{"formula": "trigonal YMgRh2Ge2", "sg": "P-3m1, No. 164", "xc": "r²SCAN", "resistivity at 300 K [μΩ cm]": 19}
{"formula": "rhombohedral SrNiGe2", "sg": "R-3m, No. 166", "xc": "PBEsol", "resistivity at 300 K [μΩ cm]": 17}
{"formula": "tetragonal YZn2Al2", "sg": "I4/mmm, No. 139", "xc": "r²SCAN", "resistivity at 300 K [μΩ cm]": 12}
{"formula": "tetragonal TiCuAl2", "sg": "P4/mmm, No. 123", "xc": "r²SCAN", "resistivity at 300 K [μΩ cm]": 11}
{"formula": "trigonal VTaNb", "sg": "P3m1, No. 156", "xc": "r²SCAN", "resistivity at 300 K [μΩ cm]": 41}
{"formula": "fluorite-type LuH2", "sg": "Fm-3m", "measured": "resistivity = 9.3 μΩ cm (cubic fluorite, 295 K, four-probe resistivity)", "xc": "r²SCAN", "resistivity at 300 K [μΩ cm]": 14}
{"formula": "hexagonal Ru2B3", "sg": "P6_3/mmc, No. 194", "xc": "r²SCAN", "resistivity at 300 K [μΩ cm]": 5}
{"formula": "ScMg3", "sg": "P63/mmc", "xc": "r²SCAN", "resistivity at 300 K [μΩ cm]": 20}